Calculated properties

- K₂Au₄CdS₄ (Ibam, #72), +1.5% biaxial strain parallel to (010): PET-MAD-S 1.6 (machine-learned potential) volume 25 Å3/atom; vs experimental value: unstrained K2Au4CdS4 (Ibam): volume = 24.60 Å³/atom (diffraction)
- ScCuOS (Pmm2): DFT-r2SCAN volume 15 Å3/atom
- Hf₂NbN₃ (I4/mmm, #139), -2.4% [001] uniaxial strain: MACE-MPA-0 (machine-learned potential) volume 11 Å3/atom
- cubic perovskite CaSnO₃ (Pm-3m, #221): revTPSS volume 13 Å3/atom; vs experimental value: volume = 10.97 Å³/atom (diffraction)
- Ti₂TaNbRu₄ (P4/mmm, #123): DFT-PBE volume 15 Å3/atom
- K₂NaAsCl₆ (Fm-3m, #225), 4 GPa: r2SCAN+D3(BJ) volume 24 Å3/atom
- NbMo (Cmmm): DFT-PBE volume 17 Å3/atom
- Zn₅S₄Se (Immm, #71): MACE-MPA-0 (machine-learned potential) volume 17 Å3/atom
- TaW₂MoS₈ (Pmm2, #25), +0.8% [100] uniaxial strain: PBE+D3(BJ) volume 18 Å3/atom
- MgZnTe2 (R3m): vdW-DF-cx volume 32 Å3/atom
- Sr₂HfRuO₆ (I4/m, #87): SevenNet-0 (machine-learned potential) volume 13 Å3/atom
- HfNb₂CN₂ (P3m1, #156), +3% biaxial strain parallel to (0001): BLYP volume 12 Å3/atom
- EuFe2Ni3P3 (Cmcm): PBE+U volume 13 Å3/atom
- θ-Al₂O₃, -1.6% biaxial strain parallel to (001): DFT-PBEsol volume 9 Å3/atom; vs experimental value: unstrained Al2O3 (C2/m): volume = 9.37 Å³/atom (diffraction)
- NbWTi2O8 (P2/m), -2% biaxial strain in the (010) plane: DFT-PBE volume 11 Å3/atom
- InGa₃Al₂P₆ (R3, #146): DFT-PBEsol volume 21 Å3/atom
- YSc₂In₃N₆ (P3m1, #156), +1% biaxial strain parallel to (0001): DFT-PBEsol volume 13 Å3/atom
- Li₂NbBiO₆ (R3, #146), -3% biaxial strain parallel to (0001): SevenNet-0 (machine-learned potential) volume 12 Å3/atom
- monoclinic Rb₂MoO₄: DFT-PBE volume 22 Å3/atom; vs experimental value: volume = 20.24 Å³/atom (diffraction)
- KAg₃Se₂ (C2/m, #12): DFT-PBEsol volume 23 Å3/atom; vs experimental value: volume = 23.98 Å³/atom (diffraction)
- TaVN2 (P-6), +0.75% uniaxial strain along [1-100]: DFT-PBE volume 11 Å3/atom
- cubic LaAlO₃, +1.5% [111] uniaxial strain: DFT-PBEsol volume 11 Å3/atom; vs experimental value: unstrained LaAlO3 (Pm-3m): volume = 11.08 Å³/atom (diffraction)
- In₂GaAlSb₄ (Pmm2, #25): DFT (LDA) volume 31 Å3/atom
- RhCo₃ (P-6m2, #187), 20 GPa: CHGNet 0.3.0 (machine-learned potential) volume 11 Å3/atom